formula  space group  case  functional  remark  result  experiment
(110) orthorhombic Y₆Ni₂Ag surface  Immm, orthorhombic  NSP calculation  DFT (r2SCAN)  -  γ_surf 1.00 J m-2  -
Nb2Mn  I4/mmm  (213) surface, no spin  DFT (r2SCAN)  -  electron work function 3.71 eV  -
orthorhombic MnPoO₃  Pnma, orthorhombic  -  r2SCAN+U with spin-orbit coupling  -  canting angle of the magnetic moments 1.70 deg; weak FM moment per magnetic site 0.142 μ_B  -
hexagonal LiFe₃Ni₃SiP₃  P6̄m2, hexagonal  double counting: fixed, kelvin: 600  PBEsol+DMFT at 600 K with a fixed double counting, paramagnetic  -  paramagnetic DMFT band gap 0.0 eV; DMFT mass enhancement 2.00; DMFT electronic specific heat coefficient per formula unit 72.8 mJ/(mol K²); maximum persistent local magnetic moment along one axis in the paramagnetic state (DMFT) 0.80 μ_B; largest equal-time local moment ⟨m_z²⟩^(1/2) from dynamical mean-field theory (DMFT) 1.88 μ_B  -
monoclinic FeCoAs₂  Cm, monoclinic  -  DFT (r2SCAN)  -  shear modulus G 23 GPa; E-modulus 61 GPa  -
orthorhombic Cu₂MgO₃  Pmmn, orthorhombic  -  r2SCAN+U  -  calculated band-gap energy 2.03 eV  band gap 1.0 eV
trigonal La₅GdO₈  P3m1, trigonal  -  DFT (r2SCAN)  -  maximum atomic magnetic moment μ_max 6.90 μ_B; magnetization 0.00 T; energetic preference for ferromagnetism over the lowest-lying alternative ordering -25 meV per magnetic atom  -
(101̄0) hexagonal FeInO₃ surface  -  -  r2SCAN+U  -  γ_surf 1.17 J m-2  -
orthorhombic Sr₃MnO₄  Pmn2₁, orthorhombic  -  DFT (r2SCAN)  -  shear modulus G 50 GPa; E-modulus 128 GPa  -
triclinic HgGe₂Bi₂  P1, triclinic  -  r2SCAN+rVV10  -  magnetization M 0.00 μB/atom  -
SrLa5Ni2N6  P4/mmm  -  DFT (r2SCAN)  the magnetic order is undecided  maximum atomic magnetic moment μ_max 0.52 μ_B; magnetization 0.00 T; magnitude of the spin polarisation of the Fermi-level density of states 0.00 %; energetic preference for ferromagnetism over the lowest-lying alternative ordering -1 meV per magnetic atom  -
monoclinic SrNiP₂O₇  P2₁/c, monoclinic  -  r2SCAN+U  -  mass density 3.85 g/cm3; energy relative to competing phases 3 meV per atom  -
triclinic CuZr₂O₅  P1̄, triclinic  -  DFT (r2SCAN)  -  mass density 5.97 g/cm3; atomisation energy per atom 6.63 eV atom⁻¹  -
tetragonal LiSiBO₄  I4̄, tetragonal  -  DFT (r2SCAN)  -  E_f -2.77 eV atom⁻¹  -
FeCl2  P-3m1  -  r2SCAN+U+rVV10  -  magnetization M 0.00 μB/atom  FeCl2 (R-3m): saturation moment per atom 1.467 μB (single crystal, in a saturating field, 4.2 K, saturation magnetisation above the metamagnetic transition)
tetragonal Ti₂Co₃CuGa₂  P4₂/mcm, tetragonal  -  DFT-PBEsol  -  mean atomic volume 12.2 Å³ per atom  -